First-principles data

KLaZrNbO6 (F-43m), under 2.5 GPa pressure by DFT-LDA => volume 12.9 Å³ per atom
ordered Sn1.5GeSi0.5N4 (Pm), uniaxially strained by +1.5% along [100] by GGA-PBEsol => CBM effective mass 0.19 m₀
matlockite (PbFCl) (P4/nmm), -0.75% biaxial strain in the (001) plane by GGA-PBEsol (remark: without LO-TO splitting) => highest-frequency Γ mode without LO–TO splitting 287 1/cm
FePt3Ni2 (P2/m) by GGA-PBEsol => volume 13.0 Å³ per atom
Ti2Nb2VN5 (I4mm) by GGA-PBEsol => lattice parameter along the a axis 3.014 Å, unit-cell edge length c 21.35 Å, mass per unit volume 6.894 g/cm³, average nearest-neighbour interatomic distance 2.088 Å
MnRh2O4 (Fd-3m) by r2SCAN meta-GGA => lattice parameter along the a axis 8.619 Å, mass per unit volume 6.737 g/cm³, average nearest-neighbour interatomic distance 2.047 Å [observed: a = 8.613 Å (powder, diffraction)]
BaAl2ZrO6 (R32), under 3 GPa pressure by GLLB-SC => calculated band gap 5.67 eV
ZrO2 (P42/nmc) by AM05 => volume 11.2 Å³ per atom [observed: volume = 11.13 Å³/atom (diffraction)]
CuGaSeTe (I212121), +3% biaxial strain in the (001) plane, other dimensions held by DFT-LDA => strain energy 18.20 meV/atom, average in-plane stress (σ_xx + σ_yy)/2 (tensile > 0) 3.886 GPa
ordered Sc0.5Ga0.5N (P3m1) by MACE-MPA-0 (machine-learned potential) => Hill shear modulus 42.81 GPa, Young's modulus E in the Hill approximation 113.1 GPa, c11 170.4 GPa, c12 71.97 GPa, c13 72.98 GPa, c33 170.3 GPa
B3 MgO by DFT-LDA => lattice parameter along the a axis 4.524 Å, mass per unit volume 2.891 g/cm³, average nearest-neighbour interatomic distance 1.959 Å [observed: MgO (periclase, Fm-3m): density = 3.6 g/cm³ (298 K)]
Ge2BiGaTe5 (R3m) by rev-vdW-DF2 => formation enthalpy -0.14 eV/atom